Rb₄HCl₃ (No. 123), -1% biaxial strain in the (100) plane
functional: PBEsol+D3
calculated band-gap energy: 3.28 eV

Fe (No. 225)
functional: SevenNet-l3i5 (machine-learned potential)
longitudinal wave speed cL in a polycrystal: 4.971 km/s
transverse acoustic velocity vT in polycrystalline form: 2.814 km/s
elastic Debye temperature θD: 423.3 K
measured: Fe (Im-3m): longitudinal speed of sound = 5940 m/s, or 5.94 km/s (298 K), transverse speed of sound = 3.11 km/s (polycrystal, 300 K); Fe (phase not stated): Debye temperature = 470 K (mostly from low-temperature calorimetry)

CaIrO3-type NaNiF₃
functional: DFT-HSE06
highest spin magnetic moment among all atomic sites: 1.786 μB
measured: NaNiF3 (orthorhombic, Pnma): ordered moment = 2 μB (for Ni, 4.2 K)

AgGaSSe (No. 156)
functional: PBE+D3
remark: doubtful: it includes the strain energy of another functional's geometry
enthalpy of formation: -0.14 eV atom⁻¹

rock-salt KBr (Fm-3m), at 1 GPa
functional: DFT-PBE
effective mass of electrons: 0.37 m_0
measured: KBr (Fm-3m) at ambient pressure: electron mass = 0.7 m_e (polaron, cyclotron resonance)

Ba₂YTaO₆ (No. 123), -1% uniaxial strain along [110]
functional: DFT-PBEsol
mean atomic volume: 14.9 Å³/atom

ordered In₀.₂Ga₀.₈Sb (No. 8)
functional: DFT (LDA)
mean atomic volume: 29.2 Å³/atom

ordered CdS₀.₃₇₅Se₀.₆₂₅ (No. 12)
functional: PW91
enthalpy of formation: -0.55 eV atom⁻¹

spinel MgRh2O4 (Fd-3m), -2% uniaxial strain along [001]
functional: HSE06@PBE
remark: doubtful: the step to a band edge, which was taken from another method's bands, may not hold here
calculated smallest valence-to-conduction band gap at the same k-point: 2.865 eV

Y₂AlN₃ (No. 164), at 3 GPa
functional: DFT-PBE
remark: without LO-TO splitting
highest Γ-point phonon frequency: 626 cm^-1

Ta2Nb2CN3 (I4/mmm), +3% biaxial strain in the (001) plane, other dimensions held
functional: PET-OMAD-S (machine-learned potential)
elastic strain energy: 41.29 meV per atom
mean in-plane stress σ∥ (positive = tensile): 18.98 GPa

Mo₄N₃ (No. 139)
functional: SevenNet-0 (machine-learned potential)
remark: without LO-TO splitting
highest Γ-point phonon frequency: 547 cm^-1

ordered Sn₀.₂₅Ge₀.₁₂₅Si₀.₆₂₅ (No. 8), +2.4% uniaxial strain along [001], other dimensions held
functional: GFN1-xTB (tight binding)
elastic strain energy: 4.339 meV per atom
applied uniaxial stress (σ > 0 for tension): 2.448 GPa

ZrSe₃ (No. 11), +1.5% uniaxial strain along [100]
functional: r2SCAN+D3(BJ)
cell length a: 5.507 Å
b-axis length: 3.752 Å
c-axis lattice parameter: 9.452 Å
crystal density: 5.628 g cm⁻³
mean nearest-neighbour (NN) spacing: 2.538 Å
shortest bond length from Se to its first coordination sphere: 2.346 Å
measured: ZrSe3 (P21/m): a = 5.411, b = 3.749, c = 9.44 Å (on the paper's own axes)

ordered Ta₀.₅Nb₀.₅O₂ (No. 65)
functional: DFT-PBE
remark: doubtful: it includes the strain energy of another functional's geometry
enthalpy of formation: -2.57 eV atom⁻¹

double perovskite Ba₂YNbO₆, +1% biaxial strain in the (111) plane
functional: DFT-PBEsol
static dielectric constant κ: 92.0
measured: unstrained Ba2YNbO6 (Fm-3m): static permittivity = 29 (ceramic, 300 K, at 4.9 GHz)

C11b WSi₂, -1.5% biaxial strain in the (100) plane
functional: revPBE
electronic density of states near the Fermi level (within about 0.2 eV): 0.089 states/eV per atom
elastic strain energy: 10.19 meV per atom
mean in-plane stress σ∥ (positive = tensile): -8.115 GPa

TiNbAl₂ (No. 166)
functional: PET-OMat-S (machine-learned potential)
minimum optical phonon frequency ω_min at the Γ point (imaginary modes negative): 59.67 cm^-1

Fe₂CuNi₅ (No. 47), +1% biaxial strain in the (001) plane
functional: MACE-MPA-0 (machine-learned potential)
mean atomic volume: 11.4 Å³/atom

Mg₃CdZn₂S₆ (No. 156)
functional: DFT-PBEsol
K0: 64 GPa

In₄Se₃ (No. 58), +3.6% biaxial strain in the (001) plane
functional: DFT-PBEsol
elastic strain energy: 9.852 meV per atom
mean in-plane stress σ∥ (positive = tensile): 1.512 GPa

Ag (No. 166), at 2 GPa
functional: DFT-r2SCAN
relative volume change: -1.794 %

BiSb₃Se₂Te₄ (No. 44), at 0.5 GPa
functional: DFT (LDA)
electronic density of states near the Fermi level (within about 0.2 eV): 0.582 states/eV per atom

TaMoSe₃S (No. 156)
functional: DFT-PBEsol
remark: doubtful: it includes the strain energy of another functional's geometry
enthalpy of formation: -0.79 eV atom⁻¹

Ta₂O₅ (No. 139)
functional: DFT-PBE
calculated smallest valence-to-conduction band gap at the same k-point: 1.630 eV
measured: Ta2O5 (Amm2): band gap = 4.0 eV (powder, diffuse reflectance)

Cd2HgS3 (P3m1), +2% biaxial strain in the (0001) plane, other dimensions held
functional: DFT-PBE
mean nearest-neighbour (NN) spacing: 2.603 Å
shortest bond length from Cd to its first coordination sphere: 2.595 Å
maximum first-shell bond length around cadmium: 2.612 Å

MoMn₂Al₈ (No. 12)
functional: DFT-PBE
mean atomic volume: 14.3 Å³/atom

MnFe2Pt4Ni5 (Pmm2), +2% biaxial strain in the (100) plane
functional: DFT (LDA)
mean atomic volume: 12.2 Å³/atom

GeSi3 (P3m1), +2% biaxial strain in the (10-10) plane, other dimensions held
functional: DFT (LDA)
calculated band-gap energy: 0.21 eV

ZrPtS₄ (No. 10), +2% uniaxial strain along [001]
functional: GW (G0W0 from PBE)
calculated band-gap energy: 1.24 eV

VS₂, atomically thin sheet, +2.4% biaxial strain in its plane
functional: DFT-r2SCAN
remark: doubtful: the cells may be in different spin or electronic states, so their differences needn't come from the stated change
net magnetic moment μ: 0.33 μ_B/atom

vacancy-ordered double perovskite K₂SnBr₆ (No. 225), on the lattice of K2SeBr6
functional: DFT-PBEsol
effective mass of electrons: 0.25 m_0